Computed values

With SevenNet-l3i5 (machine-learned potential), we obtain for GeIrNi [P6₃/mmc] a modulus of rigidity (Hill average) of 57.03 GPa, a Hill-averaged Young's modulus of 158.3 GPa, an elastic stiffness constant C11 of 327.8 GPa, an elastic stiffness constant C12 of 199.4 GPa, an elastic stiffness constant C13 of 183.3 GPa and an elastic stiffness constant C33 of 328.1 GPa. Calculations on HAlO2 [Pnnm] with MACE-MPA-0+D3(BJ) (machine-learned potential) yield a modulus of rigidity (Hill average) of 156.1 GPa, a Hill-averaged Young's modulus of 379.6 GPa and a total-energy difference E − E_Pnma of 19.95 meV/atom. Measurements on HAlO2 (Pmn21) find a shear modulus of 145.2 GPa (single crystal, Brillouin scattering). With MACE-MPA-0 (machine-learned potential), we obtain for S₆SnZn₄ [Cc] a modulus of rigidity (Hill average) of 23.12 GPa and a Hill-averaged Young's modulus of 58.13 GPa. With PBEsol, we obtain for GeTi [F4̄3m] (in the PbGe lattice) a modulus of rigidity (Hill average) of 7.30 GPa, a Hill-averaged Young's modulus of 18.84 GPa, an elastic stiffness constant C11 of 22.47 GPa, an elastic stiffness constant C12 of 11.30 GPa and an elastic stiffness constant C44 of 8.73 GPa.